Computed values

the AuAgTe (001) surface in C2/m, #12 (16.7 Å thick layer) was studied in r2SCAN, where its work function φ equals 5.04 eV.

Within PBEsol+DMFT, MoNi4 in I4/m is found to have a long-time d-shell moment in the paramagnet (maximum over sites) of 0.131 μB, a largest equal-time local magnetic moment of any d shell of 1.785 μB and a quasiparticle mass enhancement of 1.462.

Sn substituting for Tl in thallium(III) phosphate in Cmcm, #63 (1 out of 6) was studied in r2SCAN, where its energy of substitution equals -2.04 eV.

W substituting for Hf in HfCo2Ga in P63/mmc (25% W) was studied in LDA, where its D(E) averaged from about 0.4 eV below to about 0.4 eV above E_F equals 1.068 states/eV per atom.

Within r2SCAN, a neutral interstitial H atom in Sn2CoTa6 in P31m, #157 (27-atom cell, chemical potentials of the pure elements) is found to have an E_f of -0.02 eV.

The (001) surface of Hf2TiO6 in P42/mnm (14.0 Å film) was studied in HSE06, where its valence band maximum below the vacuum level equals 5.51 eV.

Within HSE06, the GaIn5P6 (100) surface in C2, #5 (6.2 Å thick layer) is found to have a CBM depth below vacuum of 4.24 eV.

Within BLYP, SrCa2Zn3 in P4/mmm is found to have an atomic volume of 26.8 Å³/atom.

Experiment gives Mg0.25Zn0.75O (alloy, wurtzite, P63mc) a band gap of 3.8 eV (film, 300 K, optical absorption). Within r2SCAN, Li substituting for Mg in Zn3MgO4 in Cmcm, #63 (1 out of 4) is found to have a theoretical largest gap near E_F of 2.025 eV and a theoretical E_gap (HOMO-LUMO) of 0.000 eV.

calcium peroxide in Pna2_1, #33 was studied in PET-OMat-S (machine-learned potential), where its atomic volume equals 12.9 Å³/atom.

Within r2SCAN, Nb2ZrN in P4/nmm, #129 is found to have a cell parameter a of 3.313 Å, a lattice parameter c of 11.21 Å, a mass density of 7.857 g cm⁻³, an avg. NN distance r_NN of 2.321 Å and a shortest interatomic contact of 2.133 Å.

As substituting for S (site 4 of 4) in Sn3TaS8 in P-3m1, #164 (1 out of 24) was studied in HSE06+D3(BJ), where its energy of substitution equals 2.53 eV.

Within HSE06, ZrCu2SSeTe in P-1, #2 is found to have a theoretical largest gap near E_F of 0.808 eV and a theoretical E_gap (HOMO-LUMO) of 0.808 eV.

the Pd5Hf3 (110) surface in P4/mmm, #123 (12.0 Å thick layer) was studied in r2SCAN, where its work function φ equals 4.17 eV.

Within r2SCAN, Zn2Rh4TiGe in P4/mmm, #123 is found to have a cell parameter a of 4.214 Å and a lattice parameter c of 6.126 Å.

Al2AgAu2La in P-3m1, #164 was studied in HSE06, where its D(E) averaged from about 0.4 eV below to about 0.4 eV above E_F equals 0.405 states/eV per atom.

A neutral Pt monovacancy in CdPtLu4 in F-43m, #216 (24-atom cell, chemical potentials of the pure elements) was studied in PET-OMat-S (machine-learned potential), where its E_f equals 3.57 eV.

Within HSE06, Sn substituting for Ge in Ag2MgGeS4 in I-4, #82 (1 out of 5) is found to have a theoretical largest gap near E_F of 2.337 eV and a theoretical E_gap (HOMO-LUMO) of 2.337 eV.

Within r2SCAN+rVV10, Ir substituting for Ca in CaV2O5 in P21/m (1 in 4) is found to have an energy of substitution of 8.74 eV.

Within r2SCAN, a neutral Al monovacancy in AlRbC2O6 in R-3, #148 (simulation box of 40 atoms) is found to have an average outward displacement of the defect's nearest neighbors of 0.205 Å and a largest atomic shift in the host crystal of 0.430 Å.

Within r2SCAN+D4, the (001) surface of CaMgF4 in C2/c (7.8 Å film) is found to have a CBM depth below vacuum of 0.94 eV.

Ga substituting for Zn (8-fold site) in Zn4NiY in P-6m2, #187 (4.17% Ga doping) was studied in PBEsol, where its D(E) averaged from about 0.4 eV below to about 0.4 eV above E_F equals 0.514 states/eV per atom.

Within r2SCAN, a neutral Ti vacancy in TiMnAl2 in P4/mmm (32-atom cell) (remark: doubtful) is found to have a M_tot per cell of 31.39 μB.

Se substituting for Sb in AgK2Sb in Cmcm, #63 (12.5% Se doping) was studied in r2SCAN, where its cell parameter a equals 10.39 Å, its length of lattice vector b equals 8.352 Å, its lattice parameter c equals 6.236 Å, its mean distance between the dopant and its 2 nearest neighbours equals 2.683 Å and its relative change in volume per atom equals -1.208 %.

Ge substituting for As (site 1 of 2) in Ca8As5P in I-4, #82 (1 out of 10) was studied in r2SCAN+SOC, where its D(E) averaged from about 0.4 eV below to about 0.4 eV above E_F equals 0.459 states/eV per atom.

Within PET-OMat-S (machine-learned potential), Nb2WRh3Al6 in Cmmm is found to have a bulk modulus B_0 of 167 GPa.

Within rev-vdW-DF2, Y substituting for La in Ag3Pt2La in P6/mmm, #191 (1 out of 6) (remark: doubtful: it includes the strain energy of another functional's geometry) is found to have an energy of substitution of 0.41 eV.

The (010) surface of Hf4O in Fdd2 (13.9 Å film) was studied in r2SCAN, where its D(E) averaged from about 0.2 eV below to about 0.2 eV above E_F equals 0.758 states/eV per atom.

CuAu2Ta in P4mm, #99 was studied in EAM (force field) (remark: without LO-TO splitting), where its highest-frequency Γ mode without LO–TO splitting equals 207 cm-1.

Within r2SCAN+SOC, a neutral In monovacancy in InAu2Pd in I-4m2, #119 (32-atom cell, chemical potentials of the pure elements) (remark: doubtful: it includes the strain energy of another functional's geometry) is found to have an E_f of 1.46 eV.

the Zn2Mg (001) surface in C2/c, #15 (9.6 Å thick layer) was studied in r2SCAN, where its avg. NN distance r_NN equals 2.732 Å, its film thickness measured between the outermost atomic centers equals 7.608 Å and its shortest interatomic contact equals 2.717 Å.

Hg2Cd4S3Te3 in Cm, #8 was studied in HSE06, where its theoretical band gap equals 0.63 eV.